DFT results

B3LYP predicts that hexagonal perovskite Nb$_{4}$Ba$_{5}$O$_{15}$ has a calculated lowest direct bandgap of 4.52 eV. Measurements on it find a smallest direct gap of 3.9 eV (powder, diffuse reflectance).
SCAN predicts that Pb$_{2}$VO$_{8}$Se$_{2}$Cl [P2$_{1}$, No. 4] has a volume of 15.7 A^3/atom. When Pb2VO8Se2Cl (P21) is measured, the volume is 15.75 Å³/atom (293 K, diffraction).
B3LYP predicts that Mg$_{7}$Si$_{4}$O$_{16}$H$_{2}$ [C2, No. 5] has an E$_{f}$ of -2.84 eV atom⁻¹.
DFT (LDA) predicts that eulytite-type bismuth germanate has an ε$_{inf}$ of 4.70. In experiments on Bi4Ge3O12 (I-43d), the electronic permittivity is 4.335 (cubic eulytite, single crystal, 300 K, IR reflectivity).
rVV10 predicts that Bi$_{2}$WO$_{6}$ (bismuth tungstate) [Pca2$_{1}$, No. 29] has an a-axis length of 5.538 Å, a cell length b of 16.717 Å and a c lattice constant of 5.537 Å. Measurements on Bi2WO6 (Pca21) find a = 5.437, b = 16.43, c = 5.458 Å (diffraction, on the paper's own axes).
DFT (LDA) predicts that perovskite samarium scandate has an elastic tensor component C$_{33}$ of 308 GPa, an elastic tensor component C$_{44}$ of 88.7 GPa and an elastic tensor component C$_{66}$ of 110 GPa.
HSEsol predicts that ceria (CeO2) [Fm-3m] has a G$_{iso}$ of 90.4 GPa, an isotropic Young's modulus of 239 GPa, a Poisson coefficient ν in the isotropic approximation of 0.320, an elastic tensor component C$_{11}$ of 419 GPa, an elastic tensor component C$_{12}$ of 122 GPa and an elastic tensor component C$_{13}$ of 122 GPa. In experiments on it, the shear modulus is 82.7 GPa (cubic fluorite, ceramic, ultrasonic shear sound speed and XRD density), the Young's modulus is 249 GPa (fluorite, polycrystal, 298 K), the Poisson's ratio is 0.3 (fluorite, 298 K), the C11 is 403 GPa (Brillouin scattering) and the C12 is 105 GPa (fluorite, single crystal, 298 K).
HSE06 with spin-orbit coupling predicts that KPb$_{2}$Cl$_{5}$ (potassium lead chloride) [P2$_{1}$/c, No. 14] (r2SCAN+rVV10 optimized structure) (remark: it relaxed far from the starting structure) has a calculated band gap of 3.96 eV. In experiments on KPb2Cl5 (P21/c), the band gap is 4.79 eV (monoclinic).
RPBE gives Bi3FeMo2O12 [C2/c] (remark: of the electrons alone, at long wavelengths) an index of refraction of 2.38 and an optical birefringence of 0.198.
hybrid DFT (HSE06) gives ZnEuGeS$_{4}$ [Fddd, No. 70] a spin moment of europium of 6.94 μ_B.
DFT (LDA) gives Ga$_{3}$SmK$_{3}$B$_{12}$S$_{12}$I [P6$_{3}$22, No. 182] an a-axis length of 12.755 Å and a c lattice constant of 9.037 Å. Measurements on Ga3SmK3B12S12I (P6322) find a = 12.921, c = 9.318 Å (293 K, diffraction).
PBE+U predicts that CoF$_{2}$ (cobalt(II) fluoride) [P4$_{2}$/mnm, No. 136] has a volume of 12.3 A^3/atom. Experimentally, it has a volume of 11.69 Å³/atom (diffraction).
rVV10 predicts that L12 PtFe$_{3}$ [Pm$\bar{3}$m, No. 221] has a volume of 13.2 A^3/atom. Experimentally, it has a volume of 12.97 Å³/atom (diffraction).
PBE+D3 predicts that Sb2O3 [Fd-3m] has an E$_{f}$ of -1.31 eV atom⁻¹. In the lab, it shows a formation enthalpy of -1409.2 kJ/mol for Sb4O6 (cubic, 298 K).
r2SCAN+rVV10 gives BaYb2CuO5 [Pnma] a volume of 13.1 A^3/atom. As measured, it has a volume of 13.28 Å³/atom (diffraction).
vdW-DF2 predicts that cubic perovskite strontium germanate has an a-axis length of 3.932 Å.